Within GGA-PBE, PdFe (Pm-3m) (constrained to the CoFe lattice) is found to have a DOS within ~0.2 eV of EF of 1.272 states/eV per atom, a spin polarisation near the Fermi level of -85.91 % and a largest local magnetic moment (spin contribution) of 2.836 Bohr magnetons. Experimentally, unstrained PdFe (CuAuI type, P4/mmm) has an ordered moment of 2.85 μB (for Fe). Within r²SCAN, CdZnO2 (Cm) (+1.12% shear, axes [010] and [100]) is found to have a ⟨dNN⟩ of 2.043 angstrom, a smallest first-neighbour distance of cadmium of 2.162 angstrom and a first-shell Cd bond distance (max.) of 2.236 angstrom. Within GGA-PBE, bixbyite Lu2O3 is found to have a cell volume per atom of 14 Å³/atom. As measured, Lu2O3 (Ia-3) has a volume of 14.04 Å³/atom (diffraction). Within r²SCAN, WMo (R3) (-3.6% biaxial strain parallel to (10-10)) is found to have a cell volume per atom of 16 Å³/atom. ZrTi4Nb3N8 (R3m) (+1% uniaxial deformation along [0001]) was studied in PET-OMAD-S (machine-learned potential), where its cell volume per atom equals 10 Å³/atom. Within HSE06, HgO (F-43m) is found to have a calculated band gap Eg of 0.0 eV. Experimentally, HgO (Pnma) has a band gap of 2.15 eV (300 K). Within GGA-PBE, HfZr (Cmmm) is found to have a cell volume per atom of 23 Å³/atom. Within PET-OMAD-S+D3(BJ) (machine-learned potential), HfZrCl8 (P2) (remark: without LO-TO splitting) is found to have a top zone-centre optical mode of 397 cm-1. Within PBE+U, KGeVO4 (Pna2_1) is found to have a formation energy of -2.2 eV per atom. rhombohedral Sb (at 3 GPa) was studied in GGA-PBE, where its cell volume per atom equals 30 Å³/atom. In the lab, Sb (R-3m) at ambient pressure shows a volume of 30.21 Å³/atom (299 K, diffraction). Pb2SSe (R-3m) was studied in MACE-MPA-0 (machine-learned potential), where its cell volume per atom equals 29 Å³/atom. Within GGA-PBEsol, NiAl (P-6m2) is found to have a crystal density of 5.840 g/cm^3, a ⟨dNN⟩ of 2.460 angstrom, a unit-cell parameter a of 2.729 angstrom, a unit cell dimension c of 3.778 angstrom and a mean distance d_avg of the 12 nearest atoms from the Ni site of 2.594 angstrom. Experiment gives NiAl (B2, Pm-3m) a density of 5.9 g/cm³ (approximate). Within GGA-PBEsol, InGaO3 (R3c) (uniaxially strained by +4.5% along [0001], zero transverse strain) (remark: doubtful) is found to have a hole eff. mass (directional harmonic avg.) of 1.445 m0. Within HSE06, BiSbSeTe2 (R3m) ((0001) biaxial strain, ε∥ = +1.5%, ε⊥ = 0) is found to have a calculated minimum direct band gap of 0.207 eV. Within LDA, Co3Ni3Sb2 (P4mm) is found to have a DOS within ~0.2 eV of EF of 0.860 states/eV per atom, a spin polarisation near the Fermi level of -10.74 % and a largest local magnetic moment (spin contribution) of 0.286 Bohr magnetons. Within r²SCAN, Mn3Pt3SbP2 (P-6) is found to have a DOS within ~0.2 eV of EF of 0.301 states/eV per atom, a spin polarisation near the Fermi level of 32.77 % and a largest local magnetic moment (spin contribution) of 3.958 Bohr magnetons.